DFT results

LaInSe2 [R-3m] / r2SCAN meta-GGA / shear modulus (VRH average) 18.85 GPa / Young's modulus (Voigt–Reuss–Hill average) 48.31 GPa / second-order elastic constant C11 64.84 GPa / second-order elastic constant C12 21.63 GPa / second-order elastic constant C13 25.49 GPa / second-order elastic constant C33 55.61 GPa
wurtzite CdSe [#186] / r2SCAN meta-GGA / shear modulus (VRH average) 14.82 GPa / Young's modulus (Voigt–Reuss–Hill average) 40.60 GPa / second-order elastic constant C11 72.63 GPa / second-order elastic constant C12 44.59 GPa / second-order elastic constant C13 37.63 GPa / second-order elastic constant C33 82.22 GPa; vs expt.: shear modulus = 15.3 GPa, Young's modulus = 50 GPa, C11 = 74.1 GPa (hexagonal, single crystal, 298 K), C12 = 46.1 GPa, C13 = 38.9 GPa, C33 = 84.3 GPa
SnGeCSi5 [#16] / PET-OMAD-S (machine-learned potential) / shear modulus (VRH average) 40.84 GPa / Young's modulus (Voigt–Reuss–Hill average) 106.8 GPa / maximum zone-centre phonon frequency ω_max of the modelled cell 571.1 cm-1 / Poisson's ratio (Hill) 0.308 / HV (empirical estimate) 6.167 GPa / vL (polycrystal) 6.227 km/s
AuCuSnBi [#156] / PET-MAD-S 1.6 (machine-learned potential) / shear modulus (VRH average) 25.79 GPa / Young's modulus (Voigt–Reuss–Hill average) 70.02 GPa / second-order elastic constant C11 116.0 GPa / second-order elastic constant C12 68.32 GPa / second-order elastic constant C13 59.50 GPa / second-order elastic constant C33 130.8 GPa
SrSb2O6 [#12] / r2SCAN meta-GGA / shear modulus (VRH average) 48.72 GPa / Young's modulus (Voigt–Reuss–Hill average) 124.3 GPa / Poisson's ratio (Hill) 0.276 / vL (polycrystal) 5.482 km/s / isotropic aggregate VS 3.050 km/s / Debye characteristic temperature from elastic data 409.6 K
InBN2 [#122] / DFT (PBEsol) / shear modulus (VRH average) 124.6 GPa / Young's modulus (Voigt–Reuss–Hill average) 316.8 GPa / second-order elastic constant C11 421.7 GPa / second-order elastic constant C12 145.5 GPa / second-order elastic constant C13 186.3 GPa
In3PSb2 [#8] / DFT (PBEsol) / shear modulus (VRH average) 22.61 GPa / Young's modulus (Voigt–Reuss–Hill average) 58.70 GPa / Poisson's ratio (Hill) 0.298 / HV (empirical estimate) 3.414 GPa / vL (polycrystal) 3.791 km/s / isotropic aggregate VS 2.033 km/s
Y5ScN6 [#12] / DFT (PBEsol) / shear modulus (VRH average) 131.3 GPa / Young's modulus (Voigt–Reuss–Hill average) 315.3 GPa / Poisson's ratio (Hill) 0.201 / vL (polycrystal) 7.810 km/s / isotropic aggregate VS 4.778 km/s / Debye characteristic temperature from elastic data 654.8 K